Computed values

| crystal | space group | system | method | remark | result | lab value |
|---|---|---|---|---|---|---|
| Ru2Al3 | I4/mmm | In substituting for Ru, 1 in 10 | DFT-PBEsol | - | density of states within about 0.4 eV of the Fermi energy 0.300 states/eV per atom | - |
| MoNbV2Te8 | Pmm2 | neutral vanadium self-interstitial, 24-atom cell | DFT-HSE06 | doubtful | net spin magnetization integrated over the cell 1.162 μ_B; maximum spin magnetic moment on a single atom 2.028 μ_B | - |
| ZnCaP (100) surface | C2/m | 9.6 Å film | DFT-PBEsol | - | work function φ 3.21 eV | - |
| SnNiSc (100) surface | Pnma | 13.2 Å film | DFT-r2SCAN | - | surface energy σ 1.61 J/m2 | - |
| RuMn4Nb5 | P4/mmm | - | DFT-HSE06 | - | density of states within about 0.2 eV of the Fermi energy 0.334 states/eV per atom | - |
| tin diselenide (SnSe2) | - | free-standing 2D crystal | DFT-r2SCAN | - | calculated bandgap 1.13 eV | - |
| Ag2Y3La (110) surface | P4/mmm | 7.6 Å film | DFT-r2SCAN | - | mean NN distance 3.117 Å; distance between the top and bottom atomic planes of the slab 5.203 Å; minimum atomic pair distance r_min 3.021 Å | - |
| CoRh4 (001) surface | C2/m | 11.2 Å film | EV93 | - | density of states within about 0.2 eV of the Fermi energy 1.610 states/eV per atom; spin polarization P close to the Fermi level -6.63 %; maximum spin magnetic moment on a single atom 1.842 μ_B | - |
| Bi4Ga4CdS | Cm | V_Bi^{0} center (site 3 of 4), 30-atom cell | SOGGA | doubtful | net spin magnetization integrated over the cell 0.230 μ_B; maximum spin magnetic moment on a single atom 0.021 μ_B | - |
| Ni2PtCoFe2 (110) surface | P4mm | 7.3 Å film | DFT-PBEsol | - | net magnetic moment μ 1.47 Bohr magnetons per atom | - |
| Hf5TaC2 | P3m1 | N substituting for C (next to 3 Hf and 3 Ta), 5.56% N | DFT-PBEsol | - | density of states within about 0.4 eV of the Fermi energy 0.777 states/eV per atom | - |
| SrBa | - | (10-10)-oriented slab, about 11 Å thick | HSEsol | - | work function φ 2.45 eV | - |
| Ga2PtCa | - | (010)-oriented slab, about 10 Å thick | DFT-HSE06 | - | calculated bandgap 0.00 eV | - |
| Sn2Ge6SeS3Te4 | Pm | - | PET-OMat-S (machine-learned potential) | - | VRH shear modulus G 16.74 GPa; Young's modulus E in the Hill approximation 42.66 GPa; max. Γ phonon freq. (computed cell) 229.2 1/cm; ΔH_mix relative to SnGe3Se2Te2 (R3m) and SnGe3S2Te2 (R3m) 9.439 meV/atom; ν_VRH 0.274; longitudinal sound velocity v_l (polycrystalline) 3.168 km s⁻¹ | - |
| Al3GaP2As2 (11-20) surface | P3m1 | 3.9 Å film | DFT-HSE06 | - | calculated bandgap 2.77 eV | - |
| Hf2Se3Te | Pm | sheet, 1 layer | DFT (LDA) | - | work function φ 5.17 eV | - |
| Ga5YLa4 (101) surface | P4/mmm | 14.4 Å film | DFT (LDA) | - | density of states within about 0.2 eV of the Fermi energy 0.754 states/eV per atom | - |
| Th2NSbO (100) surface | I-4m2 | 6.0 Å film | DFT-PBEsol | - | mean NN distance 2.401 Å; distance between the top and bottom atomic planes of the slab 4.053 Å; minimum atomic pair distance r_min 2.208 Å | - |
| SnPtO4 | - | sheet | DFT-r2SCAN | - | electron affinity (EA) 5.18 eV | - |
| Cd4MgTe5 (11-20) surface | R3m | 4.6 Å film | SG4 | - | electron affinity (EA) 3.20 eV | - |
| Al2Y6N (111) surface | Fm-3m | 16.4 Å film | DFT-HSE06 | - | calculated bandgap 0.00 eV | - |
| GaInNAs (110) surface | Pmc21 | 6.6 Å film | DFT-PBEsol | - | calculated bandgap 0.97 eV | - |
| InGeTe | R-3m | Pb_In center, 1 in 8 | r2SCAN+D3(BJ) | - | substitutional energy 1.14 eV | - |
| YPd7Si2 | I4/mmm | - | r2SCAN+D3(BJ) | - | density of states within about 0.2 eV of the Fermi energy 0.280 states/eV per atom | - |
| Zn4Rh5Si | P4/mmm | - | r2SCAN+D3(BJ) | - | formation energy from the elements -0.59 eV per atom | - |
| Cu3AsSe4 | Pmm2 | - | PET-OMat-S (machine-learned potential) | - | mean atomic volume 22.3 A^3/atom | - |
| LaPt4Ag | F-43m | Cd substituting for Ag, 1 in 4 | DFT-r2SCAN | - | substitutional energy -0.68 eV | - |
| In6PAs5 | R3 | As_P^{0} center, 48-atom cell, from the pure elements | DFT (LDA) | doubtful: it includes the strain energy of another functional's geometry | E_form -0.06 eV | - |
| CoGeO3 | C2/c | - | DFT-HSE06 | - | calculated maximum gap around the Fermi energy 2.752 eV; calculated E_gap (HOMO-LUMO) 2.752 eV; maximum spin magnetic moment on a single atom 2.702 μ_B | ordered moment 4.39 μB (single crystal, for Co, 3 K, single-crystal neutron diffraction) |
| α-Y2Si2O7 | P-1 | neutral O vacancy (site 4 of 14), 44-atom cell | DFT (LDA) | - | calculated maximum gap around the Fermi energy 2.760 eV; calculated E_gap (HOMO-LUMO) 2.760 eV | - |
| IrCr5 (110) surface | P4/mmm | 4.0 Å film | DFT-PBEsol | doubtful | surface energy σ 3.12 J/m2 | - |
| Mo2SSe2Te | P-6m2 | - | MACE-MPA-0+D3(BJ) (machine-learned potential) | - | VRH shear modulus G 29.32 GPa; Young's modulus E in the Hill approximation 74.46 GPa; stiffness matrix element C11 168.0 GPa; stiffness matrix element C12 34.39 GPa; stiffness matrix element C13 19.20 GPa; stiffness matrix element C33 62.15 GPa | - |